First-principles data

Calculations on ferroelectric LiNbO3 with GGA-PBEsol yield a G_H of 65.14 GPa, a polycrystalline Young's modulus (Hill) of 164.1 GPa, a c11 of 198.8 GPa, a c12 of 60.45 GPa, a c13 of 69.00 GPa and a c33 of 233.6 GPa. Experiment gives it a shear modulus of 66.2 GPa (trigonal, single crystal, 293 K, Hill average of single-crystal constants, adiabatic, resonance), a Young's modulus of 170 GPa, a C11 of 199.2 GPa (296 K, ultrasonic velocities), a C12 of 54.72 GPa (single crystal, 299 K), a C13 of 75 GPa (single crystal, constant field) and a C33 of 245 GPa (trigonal, single crystal, 298 K).

With MACE-MPA-0 (machine-learned potential), we obtain for a neutral Al-on-Ta antisite in TiTa2NbAl12 [Pmmm] (32-atom cell, from the pure elements) a formation enthalpy of 2.07 eV.

With PET-MAD-S 1.6 (machine-learned potential), we obtain for indium-site lead in α-CuInSe2 (1 out of 8) a substitution energy E_sub of 1.14 eV.

With PBE+D3(BJ), we obtain for the (0001) α-quartz GeO2 surface (7.6 Å thick film) an electron affinity χ of 5.51 eV.

Calculations on the (110) LiAsSe2 surface [#12] (5.4 Å thick film) with GGA-PBE yield an electron affinity χ of 4.69 eV.

With GGA-PBEsol, we obtain for Pd2SeO [Fmmm] a V/N of 16.3 Å³ per atom.

With r2SCAN meta-GGA, we obtain for the (100) surface of Na2TeO3 [Pma2] (21.2 Å film) (remark: doubtful) an electron affinity χ of 1.30 eV.

With PBE+D3, we obtain for Sn2Cu5Te7 [C2] a density of states N(E) averaged over approximately E_F ± 0.4 eV of 0.291 states/eV per atom.